Simulation summary

We ran rev-vdW-DF2+SOC on RuTi2PbO6 in No. 225 (at p = 8 GPa) (remark: doubtful: a missing or small moment may come from starting with too little spin, or none) and found that its average DOS within approximately ±0.2 eV of the Fermi level is 0.555 states/eV per atom and its largest on-site spin moment is 0.001 Bohr magnetons. We ran HSEsol on GaNi2Fe in No. 123 (at p = 7.5 GPa) and found that its magnetic moment per atom is 1.0 μB per atom. Measurements on GaNi2Fe (orthorhombic martensite) at ambient pressure find a saturation moment per atom of 0.792 μB (5 K). We ran DFT-PBEsol on SnLi2S2Se in No. 36 (remark: without LO-TO splitting) and found that its maximum zone-center phonon frequency (no LO-TO splitting) is 388 1/cm. When Pt3Fe5 in No. 139 (in the Fe5Co3 lattice) is calculated with DFT-r2SCAN, the elastic stiffness coefficient c44 is 169.3 GPa and the largest on-site spin moment is 2.958 Bohr magnetons. When AlScGa4Y2N8 in No. 38 is calculated with r2SCAN50, the computed minimum direct band gap is 5.809 eV and the median energy of optical transitions is 10.35 eV. We ran EDIP (force field) on 4H-SiC (sheared by +3% between the [1-100] and [11-20] axes) and found that its E_strained − E_unstrained is 4.459 meV atom⁻¹ and its stress in shear is 4.552 GPa. When BaLiBi in P63/mmc is calculated with GW (G0W0 from HSE06), the computed energy gap is 1.4 eV. We ran r2SCAN+D3(BJ) on MgSr2Cl6 in No. 12 and found that its bulk modulus K is 30 GPa. When Ni4Hf8As3P in No. 8 is calculated with DFT-r2SCAN, the average DOS within approximately ±0.4 eV of the Fermi level is 0.579 states/eV per atom. We ran evGW@r2SCAN on TaAuLi2Se2S2 in No. 42 and found that its computed minimum direct band gap is 2.435 eV. We ran r2SCAN+D3(BJ) on TaSe5 in No. 63 (ε_biax = +1% in the (100) plane) and found that its computed energy gap is 0.0 eV. When Al2CoIr2VTi2 in No. 82 is calculated with BEEF-vdW (remark: doubtful: it includes the strain energy of another functional's geometry), the E_rel (reference: P-4m2 ordering, 100% unlike pairs) is 68.15 meV atom⁻¹. When MgBa5 in No. 189 is calculated with DFT-r2SCAN, the crystal density is 3.592 g/cm^3, the mean nearest-neighbour (NN) spacing is 4.114 Å, the cell parameter a is 7.462 Å, the cell parameter along the c axis is 6.815 Å and the shortest interatomic distance involving Mg is 4.118 Å. When tetradymite-type Sb2SeTe2 in R-3m is calculated with r2SCAN+D3(BJ), the average volume per atom is 31 Å^3/atom. Measurements on Sb2SeTe2 (R-3m) find a volume of 30.32 Å³/atom (302 K, diffraction). When Ni2Co2Fe3Mn3 in No. 99 (ε_biax = -0.75% in the (001) plane) is calculated with SOGGA (remark: doubtful), the average DOS within approximately ±0.2 eV of the Fermi level is 1.335 states/eV per atom, the spin polarization P close to the Fermi level is 19.71 % and the largest on-site spin moment is 2.251 Bohr magnetons. When Al2ZnS2TeSe in No. 1 (in the ZnGa2S2TeSe lattice) is calculated with PBEsol+U, the computed minimum direct band gap is 2.185 eV. When ScY3O6 in No. 148 (ε_biax = +1.5% in the (10-10) plane) is calculated with PET-OMAD-S (machine-learned potential), the average volume per atom is 14 Å^3/atom. When Pd2Mg in No. 62 is calculated with DFT-HSE06, the computed energy gap is 0.0 eV. We ran MS-B86bl on Ni7GeAs2 in No. 139 and found that its average volume per atom is 12 Å^3/atom. We ran DFT-HSE06 on La3AsS3 in P21/m (+1.6% uniaxial strain along [001], other dimensions held) and found that its computed energy gap is 0.8 eV. When CO2 in No. 62 is calculated with rVV10, the bulk modulus K is 10 GPa. In the lab, CO2 (I, Pa-3) shows a bulk modulus of 6.1 GPa. When Sr3C in No. 67 (at p = 2 GPa) is calculated with DFT-r2SCAN, the longest Sr–X distance (X = first-shell neighbor) is 4.354 Å and the ΔV/V is -11.61 %. We ran DFT-r2SCAN on Ba2HfBiO6 in R-3 and found that its formation energy per atom is -2.8 eV per atom. When NbB2 in No. 166 is calculated with PET-OMat-S (machine-learned potential), the formation energy per atom is -0.6 eV per atom. Experimentally, NbB2 (P6/mmm) has a formation enthalpy of -180 kJ/mol (give or take 0.016, one of five measurements, from −0.60 to −0.85 eV, at 298 K). When α-PbF2 in Pnma is calculated with DFT-PBEsol, the average volume per atom is 16 Å^3/atom. In the lab, it shows a volume of 16.01 Å³/atom (diffraction). When L12 Ni3Ge is calculated with HISS, the average volume per atom is 11 Å^3/atom. When MgCd2HgS4 in I-42m is calculated with DFT-PBEsol, the lowest Γ-point phonon frequency excluding acoustic modes (imaginary reported as negative) is 41.25 1/cm, the onset of the high-absorption region (α ≥ 10/μm) is 2.609 eV, the R(589 nm) is 22.36 %, the n at 589 nm is 2.760, the extinction coefficient at 589 nm is 0.284 and the n at 193 nm is 2.112. When TiTlLiF6 in No. 149 is calculated with SevenNet-0 (machine-learned potential), the G_Hill is 11.22 GPa, the Young's modulus (Voigt–Reuss–Hill average) is 29.23 GPa, the elastic stiffness coefficient c11 is 42.92 GPa, the elastic stiffness coefficient c12 is 18.54 GPa, the elastic stiffness coefficient c13 is 16.34 GPa and the elastic stiffness coefficient c33 is 35.89 GPa. We ran DFT-PBEsol on WMoBaO6 in No. 149 and found that its average volume per atom is 15 Å^3/atom. When YCu4Ga in Cmmm is calculated with DFT-PBEsol, the formation energy per atom is -0.3 eV per atom. When NbS2 in No. 194 is calculated with r2SCAN+D3(BJ), the formation energy per atom is -1.3 eV per atom. In the lab, NbS2 (phase not stated) shows a formation enthalpy of -356 kJ/mol (298.15 K). When Rh4AgPt3 in No. 10 is calculated with PBEsol+DMFT, the largest long-lived d-shell local moment in the paramagnetic state is 0.230 Bohr magnetons, the largest instantaneous d-electron local moment is 1.302 Bohr magnetons and the quasi-particle mass in units of the bare band mass is 1.175.